Simulation summary

Calculations on Ni2LaP2 (space group I4/mmm, No. 139) (on the lattice of ZrNi2P2) with DFT-HSE06 yield a density of states within about 0.2 eV of the Fermi level of 0.203 states/eV per atom. With WC, we obtain for InNaAs2O7 (space group C2, No. 5) a computed band gap of 2.09 eV. With DFT-r2SCAN, we obtain for SnAuCu (space group I4mm, No. 107) an energy of formation of 0.04 eV per atom. Calculations on TiCu2 (space group Cmcm) with EAM (force field) (remark: doubtful: it relaxed to a cell whose proportions differ from the given one's by over 8%) yield a volume of 13.9 Å³ per atom. Calculations on Hg2Br3I (space group Cm, No. 8) with r2SCAN+D3(BJ) (remark: without LO-TO splitting) yield a top optical phonon of 237 cm⁻¹. Calculations on Au4Ti (space group I4/m, No. 87) (+1.5% uniaxial strain along [100]) with DFT-r2SCAN (remark: without LO-TO splitting) yield a top optical phonon of 204 cm⁻¹. With DFT-PBEsol, we obtain for In5P3As2 (space group Imm2) a shear modulus (Hill average) of 29.96 GPa, a Young's modulus (Hill average) of 77.41 GPa, a Poisson's ratio (Hill average) of 0.292, a Vickers hardness (empirical estimate) of 4.525 GPa and a longitudinal speed of sound in a polycrystal of 4.461 km/s. Calculations on SrZnO2 (strontium zinc oxide) (space group P3_121, No. 152) with MACE-MPA-0 (machine-learned potential) yield an energy of formation of -2.20 eV per atom. With DFT (LDA), we obtain for LiGeP (space group R3m, No. 160) (remark: doubtful: the gap is so narrow that the bands may be inverted) a hole mass (harmonic mean over directions) of 0.433 m_e. Calculations on Sr3BaGe2Se8 (space group Pm, No. 6) with DFT-PBEsol (remark: doubtful) yield a mean electronic relative permittivity of 6.556 and a long-wavelength refractive index (mean over directions) of 2.560. Calculations on SnPdLuLi (space group F-43m, No. 216) (on the lattice of LiLuNiSn) with DFT-PBEsol yield a lowest optical phonon at the zone centre (negative if imaginary) of 160.8 cm⁻¹. Calculations on MnZrBa2O6 (space group Fm-3m, No. 225) with WC (remark: not the ground state) yield a net moment of 0.30 μB per atom. With vdW-DF-cx, we obtain for AlInN2 (space group P3m1, No. 156) a hole mass (harmonic mean over directions) of 0.423 m_e. As measured, CdSbS2Br (C2/m) has a volume of 24.56 Å³/atom (293 K, diffraction). With AM05, we obtain for CdSbS2Br (space group C2/m, No. 12) a volume of 24.5 Å³ per atom. With DFT-PBEsol, we obtain for AgPtCd2 (space group P4/mmm, No. 123) a density of states within about 0.2 eV of the Fermi level of 0.280 states/eV per atom, a shear modulus (Hill average) of 37.82 GPa, a Young's modulus (Hill average) of 102.8 GPa, an elastic constant C11 of 181.2 GPa, an elastic constant C12 of 77.94 GPa and an elastic constant C13 of 108.2 GPa. Calculations on BaLi2Te2 (space group I4/mmm) with DFT-PBEsol yield a bulk modulus of 33 GPa. Calculations on MoCdSr2O6 (space group I4/m, No. 87) (on the lattice of Sr2ZnMoO6) with HSE12 yield a computed smallest direct gap of 4.340 eV. With DFT-r2SCAN, we obtain for CsReCl6 (space group R-3) a density of states within about 0.2 eV of the Fermi level of 0.574 states/eV per atom, a spin polarisation near the Fermi level of 100 % and a largest spin moment on one atom of 1.410 μB. With optB88-vdW, we obtain for AgLi2NaI4 (space group I-42m, No. 121) (-1.5% uniaxial strain along [110]) a volume of 36.4 Å³ per atom. Calculations on Ba2BN2I (space group R-3m, No. 166) with DFT-HSE06 yield a computed band gap of 3.28 eV. Calculations on Cu2Ni3Y (space group P6/mmm, No. 191) (+1.5% biaxial strain in the (0001) plane, other dimensions held) with DFT-HSE06 yield a density of states within about 0.2 eV of the Fermi level of 0.412 states/eV per atom, an energy relative to the unstrained cell of 5.741 meV/atom and a mean in-plane stress, positive in tension of 4.260 GPa. Calculations on YAgSeS (space group Cm) with r2SCAN0 yield a computed band gap of 3.72 eV. Calculations on W3Ta2Ti (space group P2/m, No. 10) with DFT-r2SCAN yield a lattice constant a of 2.790 Å, a lattice constant b of 4.513 Å, a lattice constant c of 7.885 Å, a density of 16.07 g/cm³, a mean distance to the nearest neighbour of 2.753 Å and a β of the conventional cell of 90.54 °. With DFT-HSE06, we obtain for InSc2YN4 (space group P-42m, No. 111) a computed band gap of 2.82 eV. With SevenNet-l3i5 (machine-learned potential), we obtain for Ga3InP2Sb2 (space group Pm, No. 6) (-4.5% uniaxial strain along [100]) an energy relative to the unstrained cell of 12.84 meV/atom and a uniaxial stress, positive in tension of -3.440 GPa. With DFT (LDA), we obtain for Co3Ni (space group Pm-3m, No. 221) a net moment of 1.36 μB per atom. With DFT-PBEsol, we obtain for AuPt5Y4Ca2 (space group I4/mmm, No. 139) an energy of formation of -1.02 eV per atom. With TM, we obtain for ZrMg (space group P-3m1, No. 164) a volume of 22.8 Å³ per atom. With DFT-PBEsol, we obtain for Zn5HgSe6 (space group C222, No. 21) a bulk modulus of 62 GPa. Calculations on CaAuAl6 (space group P4/mmm) with DFT-PBEsol yield a resistivity at 300 K of 12.1 μΩ cm. When CdO (rocksalt, Fm-3m) is measured, the highest zone-centre phonon is 262 cm⁻¹ (infrared measurements). Calculations on CdO (space group R3m) with DFT-r2SCAN (remark: without LO-TO splitting) yield a top optical phonon of 461 cm⁻¹. Calculations on PdTeO3 (space group P2_1/m, No. 11) (-1% biaxial strain in the (001) plane) with r2SCAN+rVV10 yield an energy relative to the unstrained cell of 0.504 meV/atom and a mean in-plane stress, positive in tension of -0.534 GPa.